DFT results

## tetragonal ADA (H₆AsNO₄), tin atom occupying an arsenic lattice site, 1/4 substitution
TASK results
remark: doubtful: the cell's symmetry or starting geometry may have kept it from a lower structure
maximum spin magnetic moment on a single atom: 0.214 μ_B

## (001) NiBa₂N₂ surface (No. 139), d_slab = 18.9 Å
N12-SX results
maximum spin magnetic moment on a single atom: 1.124 μ_B

## NbLaSr₂N₄ (No. 31), neutral vacant nitrogen site (site 1 of 3), 32-site supercell
r²SCANh results
remark: doubtful: differences from other cells or methods may come from unequal k-meshes, smearings or other settings
maximum spin magnetic moment on a single atom: 0.041 μ_B

## V₂FeAg₂KO₈ (No. 147)
r²SCAN+rVV10 results
remark: not the ground state
maximum spin magnetic moment on a single atom: 4.048 μ_B
lab value: ordered moment = 3 μB (for Fe, 1.5 K, neutron powder diffraction)

## NiRb₂F₅ (No. 123)
LDA results
remark: doubtful: the k-mesh, or the interpolation on it, may be too coarse
maximum spin magnetic moment on a single atom: 0.103 μ_B

## AlGeTe₃, neutral vacant aluminum site in a sheet, 40-site supercell
HSE06 results
maximum spin magnetic moment on a single atom: 0.249 μ_B

## SnMnSb₂O₈ (No. 65)
HSE06 results
remark: not the ground state
maximum spin magnetic moment on a single atom: 4.368 μ_B

## (110) Al₂Au₂U surface (No. 67), d_slab = 4.3 Å
HSE03 results
remark: not the ground state; doubtful: differences from other cells or methods may come from unequal k-meshes, smearings or other settings
maximum spin magnetic moment on a single atom: 2.727 μ_B

## MoO2 (Fm-3m), (311) surface, 8.9 Å film
r²SCAN+SOC results
maximum spin magnetic moment on a single atom: 1.833 μ_B
magnitude of the largest atomic orbital magnetic moment: 0.074 μ_B

## CrI₃, freestanding sheet
mBEEF results
maximum spin magnetic moment on a single atom: 3.249 μ_B

## Mn₂BaAs₂O (No. 123)
HSE03 results
maximum spin magnetic moment on a single atom: 3.803 μ_B

## (11-20) NiPdF₆ surface (No. 148), d_slab = 12.3 Å
r2SCAN results
maximum spin magnetic moment on a single atom: 1.705 μ_B

## (110) BiFeBa₂O₆ surface (No. 225), d_slab = 5.8 Å
PBEsol results
remark: not the ground state
maximum spin magnetic moment on a single atom: 1.982 μ_B

## InVF₃ (No. 12)
r²SCAN+D3(BJ)-ATM results
maximum spin magnetic moment on a single atom: 1.981 μ_B

## GdTlSe2 (R-3m), (11-20) surface, 8.3 Å film
HSE06 results
maximum spin magnetic moment on a single atom: 6.893 μ_B

## IrCaSr₃O₆ (No. 167)
vdW-DF-cx results
maximum spin magnetic moment on a single atom: 0.556 μ_B

## CdBeSe₂ (No. 122), neutral vacant beryllium site, 32-site supercell
PBEsol results
maximum spin magnetic moment on a single atom: 0.000 μ_B

## HfMnF₆ (No. 148)
HSE06 results
remark: doubtful
maximum spin magnetic moment on a single atom: 4.492 μ_B

## VMg₂O₃ (No. 12), neutral magnesium-on-vanadium antisite, 48-site supercell
mTASK results
maximum spin magnetic moment on a single atom: 2.692 μ_B

## SrH₄N₂ (No. 70), rubidium atom occupying a strontium lattice site, 1/4 substitution
r2SCAN results
maximum spin magnetic moment on a single atom: 0.120 μ_B

## (100) CuUAs₂ surface (No. 129), d_slab = 7.8 Å
HSE06 results
maximum spin magnetic moment on a single atom: 1.969 μ_B

## ZnPrSbO (No. 129)
PBEsol+SOC results
maximum spin magnetic moment on a single atom: 1.873 μ_B
magnitude of the largest atomic orbital magnetic moment: 2.062 μ_B

## CuK₂O₂, thin (110)-oriented layer, film thickness ~11 Å, plane indexed on the ordered lattice, Hg replacing the outermost Cu atoms
HSE06 results
maximum spin magnetic moment on a single atom: 0.489 μ_B

## RuLaBa₂O₆ (No. 2)
BLYP results
remark: not the ground state
maximum spin magnetic moment on a single atom: 1.874 μ_B
lab value: ordered moment = 1.96 μB (powder, for Ru, neutron diffraction)

## HfVBr6 (P-31m)
optB88-vdW results
maximum spin magnetic moment on a single atom: 2.575 μ_B

## β-Sr₂SiO₄, hafnium atom occupying a strontium lattice site (8-fold site), 1/8 substitution
SCAN+rVV10 results
remark: doubtful: differences from other cells or methods may come from unequal k-meshes, smearings or other settings
maximum spin magnetic moment on a single atom: 1.048 μ_B

## Ni₄BaO₈ (No. 166), magnesium atom occupying a nickel lattice site (site 2 of 2), 1/8 substitution
GAM results
remark: doubtful: the cells may differ in a second way, such as a distortion that only some of them made, so their differences needn't come from the stated change
maximum spin magnetic moment on a single atom: 0.708 μ_B

## EuTiO3Cl, (100) film, about 9 Å thick, with Se for the outermost O
vdW-DF2 results
maximum spin magnetic moment on a single atom: 6.172 μ_B

## MnMgC₂O₆ (No. 148)
r²SCAN+rVV10 results
maximum spin magnetic moment on a single atom: 4.442 μ_B

## PbFe2P4O14 (P-1)
LDA results
remark: not the ground state
maximum spin magnetic moment on a single atom: 4.186 μ_B

## bandylite (H₄CuBO₄Cl)
PBEsol+SOC results
maximum spin magnetic moment on a single atom: 0.659 μ_B
magnitude of the largest atomic orbital magnetic moment: 0.120 μ_B

## ilmenite-type ZnSnO3 (R-3), Re substituting for Zn, 1 in 8
BEEF-vdW results
remark: doubtful: differences from other cells or methods may come from unequal k-meshes, smearings or other settings
maximum spin magnetic moment on a single atom: 2.308 μ_B